r2SCANh predicts that Bi2CaMg2 (#164) has a computed direct band gap of 1.48 eV.
B3LYP gives rhenium heptoxide (#19) (remark: it relaxed far from the starting structure) a V/N of 17.3 Å³/atom. When Re2O7 (P212121) is measured, the volume is 14.38 Å³/atom (diffraction).
optB86b-vdW gives orthorhombic perovskite NaO3Os a polycrystalline shear modulus G of 91.8 GPa, a polycrystalline Young's modulus E of 231 GPa, an effective isotropic Poisson ratio of 0.259, an elastic constant C11 of 283 GPa, an elastic constant C12 of 72.2 GPa and an elastic constant C13 of 147 GPa.
r2SCAN predicts that chalcopyrite AgFeSe2 (I-42d) has a cell parameter a of 5.924 angstrom and a lattice constant c of 10.952 angstrom.
vdW-DF3-opt2 gives B1 ytterbium arsenide an elastic constant C33 of 160 GPa, an elastic constant C44 of 17.9 GPa and an elastic constant C66 of 17.9 GPa. In experiments on YbAs (Fm-3m), the C44 is 47 GPa (NaCl structure, single crystal, Brillouin scattering).
PBEsol gives UO (Fm-3m) a V/N of 13.7 Å³/atom. Experimentally, it has a volume of 14.89 Å³/atom (diffraction).
B3LYP predicts that Li3BO3 (P21/c) has a computed E_gap of 7.58 eV.
r2SCAN+rVV10 predicts that CuGeLa3Se7 (#173) has an E_coh of 4.96 eV per atom.
r2SCAN0 predicts that corundum-type Mg4O9Ta2 (on the r2SCAN structure) has a computed direct band gap of 7.08 eV.
BEEF-vdW gives scheelite-type zirconium germanate a polycrystalline shear modulus G of 84.6 GPa, a polycrystalline Young's modulus E of 222 GPa, an effective isotropic Poisson ratio of 0.312, an elastic constant C11 of 374 GPa, an elastic constant C12 of 158 GPa and an elastic constant C13 of 120 GPa.
MS2 predicts that Hg3S4Tl2 (#15) has a formation energy from the elements of -0.21 eV per atom.
r2SCAN+D3 gives calcium hexaboride (#221) an elastic constant C33 of 463 GPa, an elastic constant C44 of 46.5 GPa and an elastic constant C66 of 46.5 GPa.
LDA gives rock-salt LaS (Fm-3m) a polycrystalline shear modulus G of 44.0 GPa, a polycrystalline Young's modulus E of 115 GPa, an effective isotropic Poisson ratio of 0.301, an elastic constant C11 of 235 GPa, an elastic constant C12 of 26.3 GPa and an elastic constant C13 of 26.3 GPa.
PBE+D3 gives MAX-phase CGeTi2 a V/N of 12.9 Å³/atom.
vdW-DF3-opt2 gives tantalum pentachloride (#12) a computed direct band gap of 2.66 eV.
BLYP predicts that 7M weberite calcium pyrotantalate has a formation energy from the elements of -3.22 eV per atom.